Simulation summary

We ran DFT-HSE06 on WMoSSe3 (P3m1) and found that its theoretical largest gap near EF is 1.410 eV and its theoretical electronic gap between occupied and empty levels is 1.410 eV.
When Ga4AlP4As (Cm) is calculated with PBE0@PBE, the theoretical largest gap near EF is 2.798 eV and the theoretical electronic gap between occupied and empty levels is 2.798 eV.
When substitutional cadmium on the bismuth site (Cd_Bi) in BiSbSe2Te (R3m) (1 of 7 replaced) is calculated with DFT (LDA), the theoretical largest gap near EF is 0.512 eV and the theoretical electronic gap between occupied and empty levels is 0.000 eV. As measured, undoped BiSbSe2Te (tetradymite solid solution, R-3m) has a band gap of 0.3 eV (77 K, scanning tunneling spectroscopy).
We ran DFT-r2SCAN on Zn2STe (R3m) and found that its theoretical largest gap near EF is 0.776 eV and its theoretical electronic gap between occupied and empty levels is 0.776 eV. As measured, ZnS0.5Te0.5 (alloy) has a band gap of 2.36 eV.
When substitutional mercury on the gallium site (Hg_Ga) (site 2 of 2) in ordered Ga0.6Al0.4As (Cm) (1 of 9 replaced) is calculated with LAK (remark: doubtful: the cell isn't fully relaxed), the theoretical largest gap near EF is 1.337 eV and the theoretical electronic gap between occupied and empty levels is 0.000 eV. When Ga0.6Al0.4As (alloy, F-43m) is measured, the band gap is 1.92 eV (film, 296 K, band-edge photoluminescence peak energy, composition by AES).
When Sn substituting for Ga in zinc-blende GaN (F-43m) (1 in 16) is calculated with DFT-PBEsol, the theoretical largest gap near EF is 1.366 eV and the theoretical electronic gap between occupied and empty levels is 0.000 eV. Experimentally, undoped GaN (zincblende, F-43m) has a band gap of 3.3 eV (0 K, direct).
When GaAlPSb (I2_12_12_1) is calculated with r2SCAN+D3(BJ), the theoretical largest gap near EF is 0.779 eV and the theoretical electronic gap between occupied and empty levels is 0.779 eV.
We ran DFT-PBEsol on substitutional nitrogen on the oxygen site (N_O) (next to 3 Mg and 1 Zn) in MgZn2O3 (P3m1) (1 of 12 replaced) and found that its theoretical largest gap near EF is 1.011 eV and its theoretical electronic gap between occupied and empty levels is 0.000 eV. As measured, MgZn2O3 (alloy, P63mc) has a band gap of 3.99 eV (film, optical transmission).
We ran HSE06@PBE on B1 ZnO and found that its theoretical largest gap near EF is 2.712 eV and its theoretical electronic gap between occupied and empty levels is 2.712 eV. Measurements on ZnO (P63mc) find a band gap of 3.37 eV (powder, 10 K, photoluminescence).
We ran PBEsol+D3 on a neutral Mg vacancy (site 2 of 2) in Mg3ZnO4 (Cmmm) (32-atom cell) and found that its theoretical largest gap near EF is 2.962 eV and its theoretical electronic gap between occupied and empty levels is 0.000 eV.
When ordered In0.25Al0.75N (Cm) is calculated with DFT-HSE06, the theoretical largest gap near EF is 3.516 eV and the theoretical electronic gap between occupied and empty levels is 3.516 eV.
We ran vdW-DF2 on WMoSe3Te (P3m1) and found that its theoretical largest gap near EF is 0.515 eV and its theoretical electronic gap between occupied and empty levels is 0.515 eV.